First-principles data

r2SCAN meta-GGA gives Zr8FeCoZn2 in I4/mmm a V/N of 19.5 Å^3/atom.
HSE12s predicts that Mg3S2Se in R3m has a calculated Eg^dir of 3.883 eV and a harmonic average of the effective mass of holes over crystal directions of 0.690 m_e.
optB88-vdW gives Ta11Mo in Cmmm a calculated bandgap energy of 0.00 eV.
DFT (PBEsol) gives TaCu5 in P-62m a V/N of 12.5 Å^3/atom.
PET-OMat-S (machine-learned potential) gives La3Tl4Sn2 in C2/m a V/N of 31.2 Å^3/atom.
HSE06 hybrid DFT predicts that MgGa2HfN4 in P2/m has an electron effective mass m* of 0.43 m_e.
rVV10 gives UO2H2 in R-3m a Hill shear modulus of 18.35 GPa, an isotropic Young's modulus in the Voigt–Reuss–Hill (VRH) scheme of 45.85 GPa, a single-crystal elastic constant C11 of 107.4 GPa, a single-crystal elastic constant C12 of 41.29 GPa and a single-crystal elastic constant C13 of 7.50 GPa.
mBJ gives Ag2HfTeO6 in Fm-3m (remark: doubtful) an electron effective mass m* of 0.45 m_e.
evGW@r2SCAN gives C2N2Te3 in Pnma a calculated bandgap energy of 3.56 eV.
MS1 gives PdSn4 in Ccce a V/N of 23.7 Å^3/atom. Measurements on PdSn4 (Ccce) find a volume of 23.55 Å³/atom (diffraction).
DFT-LDA predicts that Mn2Au3 in I4/mmm (ε_biax = +3% in the (001) plane) has a density of states within about 0.2 eV of the Fermi energy of 0.496 states/eV per atom, a spin polarization ratio near the Fermi energy of -33.03 %, a largest atomic spin magnetic moment of 3.603 μB, a strain energy Es of 14.41 meV atom⁻¹ and a mean in-plane stress σ∥ (positive = tensile) of 5.220 GPa.
PET-OMat-S (machine-learned potential) gives Zr2CrMnFe2 in Cmcm a lowest optical phonon frequency at Γ (imaginary shown as negative) of 81.03 cm^-1.
r2SCAN+rVV10 predicts that Ti2InN in R-3m has a density of states within about 0.2 eV of the Fermi energy of 0.555 states/eV per atom and a ⟨vF⟩ of 2.734 10⁵ m/s.
BLYP predicts that HfW4Si3C8 in P3m1 has a density of states within about 0.4 eV of the Fermi energy of 0.447 states/eV per atom.
TASK gives Dy2FeRu3Si4 in C222 a density of states within about 0.2 eV of the Fermi energy of 1.317 states/eV per atom, a spin polarization ratio near the Fermi energy of -69.91 % and a largest atomic spin magnetic moment of 4.693 μB.
DFT (PBEsol) predicts that Fe2Ru9Cu in P4/mmm (ε_biax = +0.75% in the (001) plane) has a lattice strain perpendicular to the (001) planes of -0.738 %.
PBEsol+U gives PbNiC2O6 in R-3m a net magnetic moment μ of 0.20 μ_B/atom.
TM predicts that Au3Cu3Sn2 in Pmmm (remark: doubtful: it includes the strain energy of another functional's geometry) has a ΔEf of -0.05 eV atom⁻¹.
PET-OMAD-S (machine-learned potential) gives PbZrO3 in P21/m (+1.2% strain applied along the [010] axis) a V/N of 13.7 Å^3/atom. Experimentally, unstrained PbZrO3 (Pbam) has a volume of 14.27 Å³/atom (100 K, diffraction).
PBEsol+DMFT gives IrNiP in P4/nmm a largest lasting magnetic moment of any d shell in the paramagnetic regime of 0.022 μB, a maximum equal-time d-shell moment of 0.970 μB and a quasiparticle mass renormalisation of 1.094.
DFT (PBEsol) gives Cd3ZnSe3Te in Pmm2 a ΘD (elastic) of 191.0 K.
PET-OMat-S (machine-learned potential) gives MgC2 in P42/mnm (ε_biax = -1.5% in the (100) plane) a strain energy Es of 1.059 meV atom⁻¹ and a mean in-plane stress σ∥ (positive = tensile) of -0.882 GPa.
vdW-DF3-opt2 predicts that InGeS3 in P-31m has a ΔEf of -0.54 eV atom⁻¹.
SevenNet-0 (machine-learned potential) gives Zn5OTe4 in I-4 (remark: without LO-TO splitting) a highest phonon wavenumber at q = 0 (without LO–TO splitting) of 282 cm^-1.